tetragonal CrTaC2 (P4/mmm) by HISS => net moment 0.67 μB per atom
monoclinic CrSeI (P21/m), two-dimensional crystal, layer number N = 1 by DFT (r2SCAN) => net moment 1.00 μB per atom
Eu2NiCuAl4 (Pm) by DFT (r2SCAN) => net moment 1.79 μB per atom
monoclinic CuHgO2(0 1 0) surface (C2/m), 4.5 Å thick by HSE12 => net moment 0.08 μB per atom
tetragonal YLuCu4O8 (I-4) by DFT (PBEsol) => net moment 0.12 μB per atom
orthorhombic CuMnO2F2 (Cmmm) by rVV10 => net moment 0.40 μB per atom
orthorhombic GdTiO3 by DFT (PBEsol) (remark: doubtful) => net moment 1.20 μB per atom [expt.: saturation moment per atom 1.2 μB (single crystal, magnetometry)]
rhombohedral CsNdS2 (R-3m) by DFT (LDA) => net moment 0.75 μB per atom